{"compound": "Ta7VCr2Rh2", "space_group": "Cm, No. 8", "method": "r²SCAN", "cell volume per atom [Å³/atom]": 15.9}
{"compound": "Pt2B", "space_group": "Fddd, No. 70", "method": "GGA-PBEsol", "cell volume per atom [Å³/atom]": 12.9}
{"compound": "La8As3NS3", "space_group": "R-3m, No. 166", "method": "r²SCAN", "cell volume per atom [Å³/atom]": 28.3}
{"compound": "Cs2SnBrClI2", "space_group": "C2/m, No. 12", "method": "r²SCAN", "cell volume per atom [Å³/atom]": 44.9}
{"compound": "Hf4In2BN", "space_group": "P-3m1, No. 164", "method": "PET-MAD-S 1.6 (machine-learned potential)", "cell volume per atom [Å³/atom]": 17.7}
{"compound": "Rb8Na4BiAs3", "space_group": "Imm2, No. 44", "method": "GGA-PBEsol", "cell volume per atom [Å³/atom]": 36.9}
{"compound": "Ta2Cr2O11", "space_group": "R-3m, No. 166", "method": "r2SCAN+rVV10", "cell volume per atom [Å³/atom]": 14.0}
{"compound": "RbSnCl3", "space_group": "P2_1/m, No. 11", "method": "HSE06", "cell volume per atom [Å³/atom]": 35.3}
{"compound": "CaMg2PAs", "space_group": "P3m1, No. 156", "method": "PET-OMAD-S+D3(BJ) (machine-learned potential)", "cell volume per atom [Å³/atom]": 21.0}
{"compound": "BaRh2Si2", "space_group": "P21/c", "method": "GGA-PBEsol", "cell volume per atom [Å³/atom]": 20.0}
{"compound": "Ca2Ga4SnGe", "space_group": "Cmmm, No. 65", "method": "r²SCAN", "cell volume per atom [Å³/atom]": 21.2}
{"compound": "Fe4Ni5PtCu2", "space_group": "I4/mmm, No. 139", "method": "GGA-PBEsol", "cell volume per atom [Å³/atom]": 11.2}
{"compound": "Fe", "space_group": "Fm-3m, No. 225", "method": "rMS-RPBEl", "remark": "doubtful", "cell volume per atom [Å³/atom]": 12.0, "measured": "Fe (Im-3m): volume 11.78 Å³/atom (diffraction)"}
{"compound": "ScTlGeCl6", "space_group": "P312", "method": "HSE06", "cell volume per atom [Å³/atom]": 31.2}
{"compound": "MoPt3", "space_group": "Pmmm, No. 47", "method": "EAM (force field)", "cell volume per atom [Å³/atom]": 15.2}
{"compound": "LuTlPo2", "space_group": "R-3m, No. 166", "method": "PET-MAD-S 1.6 (machine-learned potential)", "cell volume per atom [Å³/atom]": 36.6}